Calculated properties

Calculations on C15H14O2 in #2 with r²SCAN yield an electronic band gap at the r2SCAN level without SOC of 3.13 eV.

With r²SCAN, we obtain for RbGeF5 in #123 an electronic band gap at the r2SCAN level without SOC of 6.19 eV.

With r²SCAN, we obtain for C6H10O6 in #5 an electronic band gap at the r2SCAN level without SOC of 4.74 eV.

With r²SCAN, we obtain for Mg2GeSe4 in I-42m an electronic band gap at the r2SCAN level without SOC of 2.41 eV. In experiments on Mg2GeSe4 (orthorhombic, Pnma), the band gap is 2.02 eV (single crystal).

With r²SCAN, we obtain for BaBiAsO6 in #149 an electronic band gap at the r2SCAN level without SOC of 2.21 eV.

With r²SCAN, we obtain for C15H8Cl5NO in P-1 an electronic band gap at the r2SCAN level without SOC of 3.04 eV.

Calculations on Rb3RhO3 in Cmcm with r²SCAN yield an electronic band gap at the r2SCAN level without SOC of 1.11 eV.

With r²SCAN, we obtain for C13H11ClO4 in #2 an electronic band gap at the r2SCAN level without SOC of 2.50 eV.

With r²SCAN, we obtain for BaZr3O4F6 in #225 an electronic band gap at the r2SCAN level without SOC of 4.96 eV.

With r²SCAN, we obtain for TlHg2AlCl4 in #1 an electronic band gap at the r2SCAN level without SOC of 2.01 eV.

With r²SCAN, we obtain for NaBiWMoO8 in #82 an electronic band gap at the r2SCAN level without SOC of 2.96 eV. Experimentally, NaBiWMoO8 (alloy, I41/a) has a band gap of 3.24 eV (optical absorption).

With r²SCAN, we obtain for C15H17Cl2NO2 in P-1 an electronic band gap at the r2SCAN level without SOC of 2.46 eV.

Calculations on seleninyl fluoride in #4 with r²SCAN yield an electronic band gap at the r2SCAN level without SOC of 4.84 eV.

Calculations on LiSrAcS3 in #11 with r²SCAN yield an electronic band gap at the r2SCAN level without SOC of 2.26 eV.

Calculations on AuScS2 in #160 with r²SCAN yield an electronic band gap at the r2SCAN level without SOC of 0.87 eV.

With r²SCAN, we obtain for SrCaMgAsP in Cmc21 an electronic band gap at the r2SCAN level without SOC of 1.49 eV.